Computed values

Calculations on U2N2S [No. 164] with PBEsol (remark: doubtful) yield a volumetric mass density of 11.52 g/cm^3.
Calculations on MoPd5Si4 [No. 123] with PBEsol yield a volumetric mass density of 8.834 g/cm^3, an average nearest-neighbour interatomic distance of 2.586 Å, a unit-cell parameter a of 2.908 Å, a cell length c of 16.46 Å and a mean radius of the first coordination shell around the palladium site of 2.696 Å.
Calculations on Cu6InSn2 [No. 12] with PBEsol yield a volumetric mass density of 8.467 g/cm^3, an average nearest-neighbour interatomic distance of 2.529 Å, a unit-cell parameter a of 8.310 Å, a cell parameter along the b axis of 4.165 Å, a cell length c of 8.917 Å and a conventional-cell β of 111.2 deg.
With r²SCAN, we obtain for Zr4HfMoN6 [C2/m] a volumetric mass density of 7.448 g/cm^3, an average nearest-neighbour interatomic distance of 2.126 Å, a unit-cell parameter a of 12.71 Å, a cell parameter along the b axis of 3.252 Å, a cell length c of 8.208 Å and a conventional-cell β of 108.1 deg.
Calculations on Mo3TiS7Te [No. 6] with r2SCAN+D3(BJ) yield a volumetric mass density of 5.014 g/cm^3, an average nearest-neighbour interatomic distance of 2.426 Å, a unit-cell parameter a of 5.646 Å, a cell parameter along the b axis of 3.247 Å, a cell length c of 12.42 Å and a conventional-cell β of 90.10 deg.
Calculations on BaSrRhPb [No. 160] with r²SCAN yield a volumetric mass density of 5.427 g/cm^3, an average nearest-neighbour interatomic distance of 3.059 Å, a unit-cell parameter a of 4.716 Å, a cell length c of 25.50 Å and a Pb-site bond length averaged over the 3 nearest neighbours of 2.725 Å.
With r2SCAN+rVV10, we obtain for CoNiCl6 [P-31m] a volumetric mass density of 3.228 g/cm^3, an average nearest-neighbour interatomic distance of 2.242 Å, a unit-cell parameter a of 5.899 Å, a cell length c of 5.638 Å and a Co-site bond length averaged over the 6 nearest neighbours of 2.235 Å.
In the lab, InSb (F-43m) at ambient pressure shows a density of 5.77 g/cm³ (300 K). Calculations on InSb (indium antimonide) [No. 194] (at 1 gigapascals) with r²SCAN yield a volumetric mass density of 7.001 g/cm^3, an average nearest-neighbour interatomic distance of 3.040 Å and a smallest separation between any indium atom and another atom of 3.040 Å.
With PBEsol, we obtain for Al5Ga2P6As [No. 160] a volumetric mass density of 3.065 g/cm^3, an average nearest-neighbour interatomic distance of 2.371 Å, a unit-cell parameter a of 3.884 Å, a cell length c of 66.57 Å and an Al-site bond length averaged over the 4 nearest neighbours of 2.378 Å.
Calculations on Be3ZnTe3S [No. 46] with HSE06 yield a volumetric mass density of 4.856 g/cm^3, an average nearest-neighbour interatomic distance of 2.309 Å, a unit-cell parameter a of 7.851 Å, a cell parameter along the b axis of 7.903 Å and a cell length c of 11.18 Å.
With r²SCAN, we obtain for ordered Mg0.625Zn0.375 [No. 65] a volumetric mass density of 3.559 g/cm^3, an average nearest-neighbour interatomic distance of 2.839 Å, a unit-cell parameter a of 7.292 Å, a cell parameter along the b axis of 9.084 Å, a cell length c of 4.474 Å and a mean radius of the first coordination shell around the zinc site of 2.905 Å.
With r²SCAN, we obtain for Ag12AuSb3 [No. 42] a volumetric mass density of 10.22 g/cm^3, an average nearest-neighbour interatomic distance of 2.916 Å, a unit-cell parameter a of 9.648 Å, a cell parameter along the b axis of 12.06 Å, a cell length c of 10.38 Å and a Sb-site bond length averaged over the 12 nearest neighbours of 3.009 Å.
Calculations on IrRhZnAl [No. 93] with r²SCAN yield a volumetric mass density of 12.07 g/cm^3, an average nearest-neighbour interatomic distance of 2.578 Å, a unit-cell parameter a of 5.977 Å and a cell length c of 5.970 Å.
With r2SCAN+D3(BJ), we obtain for Sn2NbSe5S [Cm] a volumetric mass density of 5.562 g/cm^3, an average nearest-neighbour interatomic distance of 2.608 Å, a unit-cell parameter a of 13.87 Å, a cell parameter along the b axis of 3.695 Å, a cell length c of 9.076 Å and a conventional-cell β of 103.6 deg.
Calculations on Ti2Nb2CrN5 [No. 160] with PBEsol yield a volumetric mass density of 6.974 g/cm^3, an average nearest-neighbour interatomic distance of 2.106 Å, a unit-cell parameter a of 3.008 Å and a cell length c of 73.59 Å.
With r²SCAN, we obtain for Tl3Ga5C6 [No. 6] a volumetric mass density of 7.843 g/cm^3, an average nearest-neighbour interatomic distance of 2.062 Å, a unit-cell parameter a of 6.431 Å, a cell parameter along the b axis of 3.449 Å, a cell length c of 10.21 Å and a conventional-cell β of 104.8 deg.
Calculations on Ru5Rh3 [No. 229] with r²SCAN yield a volumetric mass density of 11.71 g/cm^3, an average nearest-neighbour interatomic distance of 2.657 Å, a unit-cell parameter a of 6.135 Å and a Rh-site bond length averaged over the 8 nearest neighbours of 2.657 Å.
Calculations on PtNi [No. 198] with r²SCAN yield a volumetric mass density of 15.55 g/cm^3, an average nearest-neighbour interatomic distance of 2.547 Å, a unit-cell parameter a of 4.768 Å and a Ni-site bond length averaged over the 7 nearest neighbours of 2.552 Å.
With r2SCAN+D3(BJ), we obtain for Pt2PdSe6 [No. 163] a volumetric mass density of 8.772 g/cm^3, an average nearest-neighbour interatomic distance of 2.513 Å, a unit-cell parameter a of 6.482 Å and a cell length c of 10.10 Å.
With PBEsol, we obtain for PdPtMnTe6 [P312] a volumetric mass density of 8.597 g/cm^3, an average nearest-neighbour interatomic distance of 2.647 Å, a unit-cell parameter a of 6.883 Å, a cell length c of 5.282 Å and a Mn-site bond length averaged over the 6 nearest neighbours of 2.631 Å.
When PbS (phase not stated) is measured, the density is 7500 kg/m³ (cubic). With rev-vdW-DF2, we obtain for PbS (lead(II) sulfide) [No. 139] a volumetric mass density of 6.939 g/cm^3, an average nearest-neighbour interatomic distance of 2.693 Å, a unit-cell parameter a of 4.203 Å, a cell length c of 12.96 Å and a Pb-site bond length averaged over the 3 nearest neighbours of 2.881 Å.
Calculations on C16H4F6As2S2 [No. 2] with HSE06+D3 yield a volumetric mass density of 2.225 g/cm^3, an average nearest-neighbour interatomic distance of 1.345 Å, a unit-cell parameter a of 3.935 Å, a cell parameter along the b axis of 6.219 Å, a cell length c of 16.29 Å and an As-site bond length averaged over the 2 nearest neighbours of 1.869 Å.
Calculations on Ga4SiC4 [No. 186] with r²SCAN yield a volumetric mass density of 5.497 g/cm^3, an average nearest-neighbour interatomic distance of 1.968 Å, a unit-cell parameter a of 3.304 Å, a cell length c of 22.70 Å and a mean radius of the first coordination shell around the gallium site of 2.075 Å.
In experiments on CaNi5 (P6/mmm), the density is 6.5 g/cm³ and a = 4.952, c = 3.937 Å (D2d). Calculations on CaNi5 [P6/mmm] with PBEsol yield a volumetric mass density of 7.013 g/cm^3, an average nearest-neighbour interatomic distance of 2.460 Å, a unit-cell parameter a of 4.849 Å, a cell length c of 3.879 Å and a Ca-site bond length averaged over the 18 nearest neighbours of 3.003 Å.
Calculations on Cu3AsS3Se [No. 40] with r²SCAN yield a volumetric mass density of 4.840 g/cm^3, an average nearest-neighbour interatomic distance of 2.278 Å, a unit-cell parameter a of 7.504 Å, a cell parameter along the b axis of 7.580 Å and a cell length c of 10.63 Å.
With r²SCAN, we obtain for Ti4NbN5 [I4/mmm] a volumetric mass density of 6.004 g/cm^3, an average nearest-neighbour interatomic distance of 2.110 Å, a unit-cell parameter a of 3.030 Å, a cell length c of 21.35 Å and a Nb-site bond length averaged over the 6 nearest neighbours of 2.157 Å.
With r²SCAN, we obtain for SrCd2InGe [No. 107] a volumetric mass density of 6.489 g/cm^3, an average nearest-neighbour interatomic distance of 2.890 Å, a unit-cell parameter a of 4.606 Å and a Cd-site bond length averaged over the 8 nearest neighbours of 3.055 Å.
Calculations on TiCr2RuC2 [No. 194] with PBEsol yield a volumetric mass density of 7.484 g/cm^3, an average nearest-neighbour interatomic distance of 2.079 Å, a unit-cell parameter a of 2.831 Å, a cell length c of 17.71 Å and a Ru-site bond length averaged over the 12 nearest neighbours of 2.728 Å.
With PBEsol, we obtain for ZrSe [No. 194] a volumetric mass density of 7.317 g/cm^3, an average nearest-neighbour interatomic distance of 2.726 Å, a unit-cell parameter a of 3.477 Å, a cell length c of 7.377 Å and a Zr-site bond length averaged over the 6 nearest neighbours of 2.726 Å.
In experiments on MnPtSn (F-43m), a = 6.263 Å (diffraction). Calculations on C1b MnPtSn with PBEsol yield a volumetric mass density of 10.70 g/cm^3, an average nearest-neighbour interatomic distance of 2.649 Å, a unit-cell parameter a of 6.118 Å and a Mn-site bond length averaged over the 4 nearest neighbours of 2.649 Å.
Calculations on Au5Cd [No. 189] with r²SCAN (remark: doubtful) yield a volumetric mass density of 16.94 g/cm^3.
Calculations on CrNi2Al [P4/mmm] with r²SCAN yield a volumetric mass density of 6.745 g/cm^3 and an average nearest-neighbour interatomic distance of 2.487 Å.